Calculated properties

When the (110) surface plane of AlB2P3 in #36 (film 10.3 angstroms in thickness) is calculated with PBE, the surface energy σ is 1.10 J/m2.
We ran PBEsol on the (10-10) surface plane of Sc2In in #194 (film 8.6 angstroms in thickness) and found that its density of states N(E) averaged over approximately EF ± 0.2 eV is 0.992 states/eV per atom.
We ran PBEsol on AgCuS in Cmcm and found that its unit-cell parameter a is 3.905 Å, its cell length b is 6.728 Å and its unit-cell edge length c is 8.051 Å. In the lab, it shows a = 4.06, b = 6.66, c = 7.99 Å (diffraction, on the paper's own axes).
We ran rSCAN on a sheet of BN in Fmm2 (2 layers) and found that its E_vac − E_CBM is 1.41 eV. As measured, BN (cubic, F-43m) has an electron affinity of -0.3 eV.
When a neutral vacant oxygen site (next to 3 Al and 1 Cu) in Cu2InAlO4 in #164 (32-atom simulation cell) is calculated with PBE, the average outward movement of the atoms coordinating the defect site is -0.097 Å and the displacement d_max of the most displaced host atom is 0.460 Å.
We ran PBE on a cobalt dopant on a nickel site (site 2 of 3) in Mn3PtNi8 in #123 (6.25% Co-doped) and found that its density of states N(E) averaged over approximately EF ± 0.4 eV is 1.044 states/eV per atom, its spin polarization near EF is -2.84 %, its total magnetic moment per cell is 30.21 μ_B and its largest local spin magnetic moment μ_spin is 3.362 μ_B.
We ran LDA on the (100) surface plane of RuIr5 in #12 (film 6.6 angstroms in thickness) (remark: doubtful) and found that its density of states N(E) averaged over approximately EF ± 0.2 eV is 1.331 states/eV per atom.
When the (100) surface plane of AgCuAs2S2 in #31 (film 3.9 angstroms in thickness) is calculated with PBE, the E_vac − E_CBM is 4.76 eV.
When the (11-20) surface plane of ordered Ta0.5Nb0.5C in #187 (film 7.6 angstroms in thickness) is calculated with PBE, the density of states N(E) averaged over approximately EF ± 0.2 eV is 0.402 states/eV per atom.
When N substituting for O (site 2 of 2) in LiO in P-62m (1 in 18) is calculated with PBE (remark: doubtful: it includes the strain energy of another functional's geometry), the energy of substitution is 3.35 eV.
When a freestanding sheet of InSbTe3 is calculated with PBE, the unit-cell parameter a is 4.319 Å, the cell length b is 7.389 Å and the thickness t measured between outermost atomic centres is 7.259 Å.
We ran r2SCAN on substitutional boron in hcp Ag (1-in-36 replacement) and found that its unit-cell parameter a is 2.908 Å, its unit-cell edge length c is 4.756 Å, its average of the 12 shortest interatomic distances from the doping site is 3.006 Å and its per-atom volume change ΔV/V0 is 0.075 %.
When GeSb2Se4 in #160 is calculated with LDA, the lowest optical phonon frequency at Γ (imaginary shown as negative) is 47.23 1/cm.
When the (11-20) surface plane of Si2CGe in #156 (film 8.7 angstroms in thickness) is calculated with PET-OMAD-S (machine-learned potential), the surface energy σ is 0.50 J/m2.
We ran r²SCAN+D3(BJ) on an indium dopant on a molybdenum site (next to 3 Se and 3 Te) in ordered MoSe1.5Te0.5 in #156 (1-in-8 replacement) and found that its unit-cell parameter a is 3.393 Å, its unit-cell edge length c is 13.34 Å, its average of the 6 shortest interatomic distances from the doping site is 2.802 Å and its per-atom volume change ΔV/V0 is 2.596 %.
We ran LDA on a silicon dopant on an aluminum site (next to 3 As and 1 Sb) in ordered AlAs0.5Sb0.5 in #160 (1-in-14 replacement) and found that its unit-cell parameter a is 4.163 Å, its unit-cell edge length c is 20.23 Å, its average of the 4 shortest interatomic distances from the doping site is 2.520 Å and its per-atom volume change ΔV/V0 is 0.034 %.
When the (101) surface plane of KFe2As2 in #139 (film 3.6 angstroms in thickness) is calculated with PBEsol, the magnetization M is 0.92 Bohr magnetons per atom.
We ran HSE06@PBE on the (10-10) surface of wurtzite ZnSe in P63mc (3.5 Å film) and found that its calculated band gap Eg is 3.30 eV. In experiments on bulk ZnSe (wurtzite, P63mc), the band gap is 2.83 eV (300 K, direct).
We ran PBE on Ti8CN3 in C222 and found that its density of states N(E) averaged over approximately EF ± 0.4 eV is 0.506 states/eV per atom.
When AlGa2As3 in #36 is calculated with r2SCAN, the cell volume per atom is 22.8 Å3/atom.
We ran PBEsol on TiSi in #65 and found that its ΔHf is -0.62 eV/atom. Experimentally, TiSi (Pnma) has a formation enthalpy of -143 kJ/mol (mass spectrometry).
When a neutral Zn vacancy in chalcopyrite ZnGeP2 in I-42d (32-atom cell, from the pure elements) is calculated with PBEsol, the E_form is 2.90 eV.
We ran MACE-MPA-0 (machine-learned potential) on Pb3Sn2GeP6 in P31m (remark: doubtful: it includes the strain energy of another functional's geometry) and found that its ΔHf is 0.09 eV/atom.
When a neutral vacant selenium site in 2H-MoSSe in #186 (24-atom simulation cell) is calculated with rev-vdW-DF2, the average outward movement of the atoms coordinating the defect site is -0.043 Å and the displacement d_max of the most displaced host atom is 0.050 Å.
We ran SevenNet-0 (machine-learned potential) on AgCuCl2 in #156 and found that its ΔHf is -0.48 eV/atom.
We ran SCAN on a (001)-oriented film of YN (thickness of about 15 Å, with substitution of the outermost Y by La) and found that its ionization energy is 2.01 eV.
We ran PBE+D3(BJ) on the (10-10) surface plane of wurtzite LiI (film 15.8 angstroms in thickness) and found that its E_vac − E_CBM is 2.22 eV. Experiment gives LiI (Fm-3m) an electron affinity of 1.4 eV.
We ran PBE+D3(BJ) on CaMg3Cl8 in C2/m and found that its cell volume per atom is 23.5 Å3/atom.
We ran PBE0@PBE on the (0001) surface plane of α-quartz-type BeF2 (film 7.0 angstroms in thickness) and found that its E_vac − E_CBM is 1.74 eV.
We ran PET-OMAD-S+D3(BJ) (machine-learned potential) on a freestanding sheet of 1T-HfS2 (1 monolayer) and found that its cleaving energy is 0.65 J/m2.
When As substituting for Se in Mg2CdSe2S in Cmc21 (8.33% As) is calculated with HSE06+D3(BJ), the calculated width of the largest electronic gap close to EF is 1.451 eV, the calculated highest occupied to lowest unoccupied eigenvalue gap is 1.282 eV, the total magnetic moment per cell is 1 μ_B and the largest local spin magnetic moment μ_spin is 0.328 μ_B.
When BaHfSbBi in #160 is calculated with optB88-vdW (remark: doubtful: it includes the strain energy of another functional's geometry), the ΔHf is -0.66 eV/atom.